When TiNb2Co8Al [Fmm2] is calculated with r2SCAN meta-GGA, the volume per atom is 11.9 A^3/atom.
When Mn4PSb3 [Pm, #6] is calculated with r2SCAN meta-GGA (remark: doubtful: it relaxed to a cell whose proportions differ from the given one's by over 8%), the volume per atom is 20.1 A^3/atom.
We ran MACE-MPA-0 (machine-learned potential) on Mg6Zn2S3O2SeTe2 [Pmm2, #25] (remark: doubtful: it relaxed to a cell whose proportions differ from the given one's by over 8%) and found that its volume per atom is 22.1 A^3/atom.
We ran PET-MAD-S 1.6 (machine-learned potential) on Ag2Al [Cm, #8] and found that its volume per atom is 16.6 A^3/atom.
When Zn2Sn2As3Sb [P1, #1] is calculated with r2SCAN meta-GGA, the volume per atom is 26.8 A^3/atom.
We ran MACE-MPA-0 (machine-learned potential) on IrRuRh4Ni2Al8 [Imm2] and found that its volume per atom is 13.3 A^3/atom.
We ran rev-vdW-DF2 on HfCl2Br2 [P2/c, #13] (remark: doubtful: two programs disagree under rev-vdW-DF2) and found that its volume per atom is 29.7 A^3/atom.
When HfZr2CoNi2Al3 [Amm2] is calculated with r2SCAN meta-GGA, the volume per atom is 15.6 A^3/atom.
We ran HSE06 hybrid DFT on Al2Ge2O7 [Fd-3m, #227] and found that its volume per atom is 9.2 A^3/atom. Measurements on Al2Ge2O7 (C2/c) find a volume of 11.39 Å³/atom (diffraction).
When CaZrO3 [I4/mcm] is calculated with r2SCAN meta-GGA, the volume per atom is 13.2 A^3/atom. As measured, CaZrO3 (Pm-3m) has a volume of 12.99 Å³/atom (diffraction).
When V3Cr3Pd2 [R32, #155] is calculated with r2SCAN meta-GGA (remark: doubtful), the volume per atom is 13.9 A^3/atom.
We ran optPBE-vdW on Hf12Te3S [P1, #1] and found that its volume per atom is 21.6 A^3/atom.
When GdTaO4 [P2/c] is calculated with DFT (PBEsol), the volume per atom is 12.4 A^3/atom. When it is measured, the volume is 12.61 Å³/atom (diffraction).
When K3BP2 [C2/c] is calculated with DFT (PBEsol), the volume per atom is 28.1 A^3/atom. When it is measured, the volume is 29.20 Å³/atom (diffraction).
We ran HSE06 hybrid DFT on Cd2Zn4S5Te [P3, #143] and found that its volume per atom is 23.1 A^3/atom.
When NbNi3 [R-3m, #166] is calculated with DFT (PBEsol), the volume per atom is 11.9 A^3/atom. Measurements on NbNi3 (Pmmn) find a volume of 12.44 Å³/atom (diffraction).